Computed values

Compound  Symmetry  Case  lab value  Theory  Remark  Result
Si₄GeSn₃  #8  -2% uniaxial strain along [100]  -  r2SCAN  -  maximum first-shell Sn–neighbour separation r_max 2.725 Å; mean transverse strain ε_trans 0.436 %
Zr2Ge  I4/mcm  -  -  HSE06  -  second-order elastic constant C33 257.2 GPa; second-order elastic constant C44 113.0 GPa; Poisson's ratio (Hill) 0.200; polycrystalline longitudinal elastic wave velocity vl 6.053 km/s; aggregate shear-wave velocity VS 3.705 km/s; θD from elastic constants 449.5 K
Pt₂CuAl  #225  -  -  HSE06  -  formation energy per atom -0.81 eV atom⁻¹
Ba₃SrZn₂As₂Sb₂  #6  -  -  HSE12s  -  cell volume per atom 34.6 Å^3/atom
MgZnS₂  #26  -  -  PBEsol on HSE06 bands with spin–orbit coupling  -  mean mobility of electrons over crystal directions at 300 K 280.3 cm²/Vs; directionally averaged hole mobility at 300 K 16.56 cm²/Vs
BaPt₂Cd  #166  -  -  RPA@r2SCAN  -  formation energy per atom -0.57 eV atom⁻¹
Au₃In  #221  -  -  PET-OMAD-S (machine-learned potential)  -  formation energy per atom -0.10 eV atom⁻¹
Ag₇P  #225  -  -  HSE06  -  computed VBM–CBM gap 0.00 eV
BaSrMg  #74  -  -  HSE12s  -  DOS within ~0.2 eV of EF 1.153 states/eV per atom
MgCd2WO6  R3  +3% shear strain between [0001] and [11-20]  -  r2SCAN  without LO-TO splitting  top zone-centre optical mode 819 1/cm
α-PbO2-type GeO₂  -  +3.6% shear strain between [001] and [010]  unstrained GeO2 (rutile, P42/mnm): highest zone-centre phonon = 870 cm⁻¹ (single crystal, nonpolarized backscattering Raman)  rigid-ion Morse (force field)  without LO-TO splitting  top zone-centre optical mode 941 1/cm
CuAlSTe  I212121  -  -  r2SCAN  doubtful  relative permittivity εr (electronic contribution, averaged over directions) 7.404; n∞ (orientational average) 2.721
Al8P5Sb3  Pm  -  -  PBEsol  -  formation energy per atom -0.35 eV atom⁻¹
Cd₅ZnO₆  #115  -  -  HSE06  -  formation energy per atom -1.04 eV atom⁻¹
gray Se  -  +4.5% biaxial strain in the (0001) plane  unstrained Se (P3121): volume = 27.26 Å³/atom (diffraction)  PET-OMat-S+D3(BJ) (machine-learned potential)  -  cell volume per atom 27.0 Å^3/atom
CdZn₅STe₂Se₃  #8  -  -  PBEsol  doubtful  relative permittivity εr (electronic contribution, averaged over directions) 7.772; n∞ (orientational average) 2.788